monoclinic Ge₃HfO₈ (space group C2/m) by LDA+U => directionally averaged hole effective mass (harmonic mean) 1.470 m_e
LiVAsO5 (space group Pnma), +1.5% uniaxial strain along [100] by GGA-PBE => net magnetization 0.12 μB/atom
monoclinic Al₃NiSr₂O₈ (space group P2₁) by PBE+U => heat of formation -2.96 eV atom⁻¹
trigonal AlBP₂ (space group P3̄m1) by rVV10 => average volume per atom 14.3 Å³ per atom
monoclinic TiZr₂HfN₄ (space group C2) by PW91 (remark: doubtful: it includes the strain energy of another functional's geometry) => heat of formation -1.94 eV atom⁻¹
cubic Y₄Sb₂S₃ (space group P4̄3m) by GGA-PBE => heat of formation -1.06 eV atom⁻¹
Ga3Al2N3Bi2 (space group R3m) by GGA-PBEsol => heat of formation -0.21 eV atom⁻¹
SrCaHf2O6 (space group Cmmm) by PBE+U => frequency of the lowest Γ-point optical mode (negative values denote imaginary frequencies) -100.5 cm-1
tetragonal trimolybdenum phosphide (Mo₃P) (space group I4̄2m), [001] axis strained uniaxially by -0.75% by GGA-PBEsol => mean strain normal to the load axis 0.236 %
orthorhombic germanium(II) oxide (GeO) (space group Cmce) by r2SCAN+rVV10 => heat of formation -1.08 eV atom⁻¹; vs observed: GeO (phase not stated): formation enthalpy = -262 kJ/mol, or -1.36 eV/atom (298 K)
rhombohedral V₂Ti₅C₂N₅ (space group R3m) by GGA-PBE => heat of formation -1.33 eV atom⁻¹
rhombohedral Al₂GaIn₂P₅ (space group R3m), [11̄00] axis strained uniaxially by +3.6% by WC => computed min. direct gap 0.865 eV
RuCoPd2Si8 (space group P4mm), -3% biaxial strain in the (001) plane by GGA-PBEsol => ε_⊥ (normal to the (001) plane) 4.558 %
monoclinic Cu₂Ni₂Ru (space group C2/m), (100) plane strained biaxially by -1.5% by GGA-PBEsol => longest center-to-vertex distance in the Ni coordination polyhedron 2.594 Å, ε_⊥ (normal to the (100) plane) 1.874 %
monoclinic Hg₄TeSeS₂ (space group Cm) by revPBE => heat of formation -0.36 eV atom⁻¹
SnGeTe2, sheet by rev-vdW-DF2 => mean NN distance 2.831 Å, thickness between the outermost atoms 9.048 Å, a 4.364 Å, cell length b 4.601 Å, mean distance between the tellurium site and the 3 closest atoms 2.913 Å
cubic Cd₄S₃Se (space group P4̄3m), [110] axis strained uniaxially by +1% by GGA-PBE => average volume per atom 27.1 Å³ per atom
tetragonal RuAlLa₂O₆ (space group P4/mmm), under 6 GPa pressure by DFT-LDA => volume change -2.458 %
SnGeSeTe, two-dimensional (2D) nanosheet, uniaxial strain ε_xx = +2%, x ∥ shortest lattice vector by rev-vdW-DF2 => strain-induced change in total energy 1.391 meV per atom, in-plane uniaxial stress (+ tensile, − compressive) 0.967 N/m
rhombohedral RuZnP₂ (space group R3m) by GGA-PBEsol => average volume per atom 18.4 Å³ per atom
zinc-blende cadmium sulphide (space group F4̄3m), [001] axis strained uniaxially by -3% by PET-OMAD-S (machine-learned potential) => strain-induced change in total energy 1.655 meV per atom, uniaxial tensile stress (negative in compression) -0.697 GPa
hexagonal aluminium phosphide (AlP) (space group P6₃/mmc) by r2SCAN+rVV10 => average volume per atom 25.7 Å³ per atom
tetragonal calcium chromate (CaCrO₄) (space group I4₁/amd) by GGA-PBEsol (remark: without LO-TO splitting) => highest-frequency Γ mode without LO–TO splitting 942 cm-1
YScInN3 (space group P3m1) by vdW-DF2 => heat of formation -1.31 eV atom⁻¹
cubic SnTiPb₂O₆ (space group Fm3̄m), [110] axis strained uniaxially by +1% by GGA-PBE => average volume per atom 13.3 Å³ per atom
rutile ZnF2 (space group P42/mnm) by GGA-PBEsol => elastic modulus C33 199.2 GPa, elastic modulus C44 34.63 GPa, ν_VRH 0.358; vs observed: C33 = 192.2 GPa, C44 = 39.5 GPa, Poisson's ratio = 0.341 (rutile, 298 K, Hill average of single-crystal constants, ultrasonic pulse)
LaYN2 (space group P4/mmm) by HSE06 hybrid DFT => computed min. direct gap 0.544 eV
rhombohedral BTO, (0001) plane strained biaxially by -3% by GLLB-SC => effective mass of electrons 0.86 m_e; vs observed: unstrained BaTiO3 (phase not stated): electron mass = 10 m_e (smallest effective mass, slightly oxygen-deficient)
orthorhombic Al₃YLu₂O₉ (space group Cmmm) by SevenNet-l3i5 (machine-learned potential) => average volume per atom 10.1 Å³ per atom
orthorhombic TaBiSe₄ (space group Cmmm) by GGA-PBE => heat of formation -0.35 eV atom⁻¹
Sn2Pb3Si3 (space group R3m), +2% biaxial strain in the (0001) plane, other dimensions held by GGA-PBE => density of electronic states g(E) within roughly 0.2 eV on either side of the Fermi level 0.153 states/eV per atom, strain-induced change in total energy 7.440 meV per atom, mean biaxial stress (tension positive) 1.749 GPa
trigonal CdPbSe₂ (space group P3m1) by GGA-PBEsol => average volume per atom 32.8 Å³ per atom